| Crystal | Space group | Case | Theory | Remark | Result | observed |
|---|---|---|---|---|---|---|
| ZrTiSe2Te2 | Pm | - | PBE+D3(BJ) | - | volume 25 Å³/atom | - |
| dhcp Co (0001) surface | - | d_slab = 4.0 Å | DFT (PBEsol) | - | net magnetization 1.7 μ_B/atom | - |
| CdZnO2 | Pmc21 | (010) surface, 6.1 Å film | DFT-LDA | - | E_vac − E_VBM 6.6 eV | - |
| wolframite-type ScNbO4 | P2/c | - | DFT (PBEsol) | doubtful: it includes the strain energy of another functional's geometry | ΔEf -3.2 eV/atom | - |
| In2GaP3 | P3m1 | Sn substituting for In (site 2 of 2), 1 in 8 | DFT-LDA | - | unit cell dimension a 4.036 Å; cell length c 9.883 Å; average distance from the dopant site to its 4 nearest neighbors 2.516 Å; relative change in volume per atom 0.740 % | - |
| SiGe | P-6m2 | neutral V_Ge (next to 4 Ge), 32-atom supercell | r2SCAN meta-GGA | - | calculated energy separation between the highest filled and lowest empty states 0.000 eV | - |
| Hf₂MgN₃I | P4/mmm | - | DFT (PBEsol) | - | volume 15 Å³/atom | - |
| GeSiN₂O | Cc | - | DFT (PBE) | - | unit cell dimension a 9.209 Å; cell length b 5.686 Å; cell length c 5.032 Å; D_calc 3.649 g/cm^3; mean nearest-neighbor separation 1.708 Å; conventional-cell β 90.72 deg | - |
| Sn₄Cu₃Au (010) surface | C2/m | d_slab = 8.4 Å | PET-OMat-S (machine-learned potential) | - | E_surf 0.7 J/m^2 | - |
| ScIn3O6 | R3 | - | r2SCAN meta-GGA | doubtful: it includes the strain energy of another functional's geometry | ΔEf -2.3 eV/atom | - |
| Zn₆S₅Se | P3m1 | Br_S (site 4 of 5), substituted fraction x = 1/15 | RPBE | - | calculated width of the largest electronic gap close to EF 1.508 eV; calculated energy separation between the highest filled and lowest empty states 0.000 eV | - |
| As2Se3 | C2/m | sheet, 2 layers | PBE0@PBE | - | calculated bandgap energy 1.8 eV | bulk As2Se3 (amorphous): optical gap = 1.76 eV (298 K, Tauc gap) |
| In₅P₃As₂ | R3m | - | DFT (PBEsol) | - | volume 27 Å³/atom | - |
| WMoGe2Si2 | Cmmm | Ga substituting for Ge, 1 in 12 | DFT (PBE) | - | density of electronic states g(E) within roughly 0.4 eV on either side of the Fermi level 0.213 states/eV per atom | - |
| GeSi3 | P3m1 | (11-20) surface, 7.8 Å film, hydrogen-capped | DFT (PBE) | - | calculated lowest direct bandgap 2.110 eV | - |
| Hf₃CN₂ | I4/mmm | - | DFT (PBE) | - | unit cell dimension a 3.227 Å; cell length c 13.79 Å; D_calc 13.31 g/cm^3; mean nearest-neighbor separation 2.268 Å; shortest interatomic distance d_min 2.253 Å | - |
| α-FeNaO₂ (11-20) surface | - | d_slab = 4.6 Å | PET-OMat-S (machine-learned potential) | not the ground state | E_surf 1.2 J/m^2 | - |
| TiZrO₄ | I-4m2 | Pd_Ti, 11.1% Pd-doped | optB88-vdW | - | calculated width of the largest electronic gap close to EF 1.343 eV; calculated energy separation between the highest filled and lowest empty states 1.343 eV | undoped TiZrO4 (alloy, Pbcn): band gap = 3.65 eV (diffuse reflectance at room temperature) |
| NiAs-type SnCu | P63/mmc | (10-10) surface, 7.1 Å film | DFT (PBE) | - | calculated bandgap energy 0.0 eV | - |
| NiGe | Pmmn | (010) surface, 5.0 Å film | DFT (PBEsol) | - | work function 4.2 eV | - |
| Cu₂Co (100) surface | I4/mmm | d_slab = 3.7 Å | DFT (PBE) | - | density of electronic states g(E) within roughly 0.2 eV on either side of the Fermi level 0.645 states/eV per atom; spin polarization near the Fermi level -49.94 %; maximum atom-resolved spin moment 1.888 μ_B | - |
| L10 AuPd | - | - | DFT (PBE) | - | directionally averaged bare plasma frequency 6.576 eV; ab-plane unscreened plasma frequency 6.776 eV; unscreened plasma frequency along c 6.156 eV; product of resistivity and electron mean free path, averaged over directions 9.191 10⁻¹⁶ Ω m²; bulk resistivity × MFP, basal plane 8.221 10⁻¹⁶ Ω m²; product of resistivity and electron mean free path along the c direction 12.03 10⁻¹⁶ Ω m² | - |
| PtNiSi | F-43m | - | DFT (PBEsol) | - | density of electronic states g(E) within roughly 0.2 eV on either side of the Fermi level 0.505 states/eV per atom; mean carrier speed at the Fermi energy 5.627 10⁵ m/s | - |
| Cd4ZnHgTe6 | Pm | - | Stillinger-Weber (force field) | - | G_VRH 19.20 GPa; Young's modulus E in the Hill approximation 50.35 GPa; Γ-point frequency of the computational cell's topmost phonon branch 253.3 1/cm; energy relative to the composition-weighted average of Cd₂HgTe₃ and Cd₂ZnTe₃ in their Pm forms 1.442 meV per atom; Poisson's ratio (Hill) 0.311; isotropic aggregate VP 3.354 km/s | - |
| Si₂GeSn (11-20) surface | R3m | 4.1 Å thick hydrogen-passivated film | DFT (PBEsol) | - | film thickness t between the outermost non-hydrogen atom centers 2.171 Å; minimum interatomic distance excluding H atoms 2.349 Å | - |
| cubic CdSe (110) surface | F-43m | d_slab = 8.8 Å | WC | - | calculated bandgap energy 1.3 eV | bulk CdSe (zincblende, F-43m): band gap = 1.7 eV (300 K) |
| HfGeSi4N8 | Pm | - | PET-OMat-S (machine-learned potential) | - | Γ-point frequency of the computational cell's topmost phonon branch 1047 1/cm | - |
| GaAs | - | - | PBEsol+D3 | - | volume 23 Å³/atom | volume = 22.59 Å³/atom (diffraction) |
| Ni₃Pd₃CoV | P-4m2 | - | PW91 | - | density of electronic states g(E) within roughly 0.4 eV on either side of the Fermi level 1.321 states/eV per atom; spin polarization near the Fermi level -49.84 %; maximum atom-resolved spin moment 1.882 μ_B | - |
| AlN | - | neutral Alᵢ, 36-atom simulation cell, Al-rich chemical potentials | optB88-vdW | doubtful: it includes the strain energy of another functional's geometry | defect formation enthalpy ΔHf 10.4 eV | - |
| Ga₄In₂Se₃S₃ | Cm | two-dimensional (2D) nanosheet, layer count 1 | r2SCAN+D3(BJ) | doubtful | E_vac − E_VBM 6.3 eV | - |
| hexagonal close-packed Cd | - | Ag_Cd, 6.25% Ag-doped, under +2% (0001) epitaxial strain | DFT (PBE) | - | density of electronic states g(E) within roughly 0.4 eV on either side of the Fermi level 0.325 states/eV per atom | - |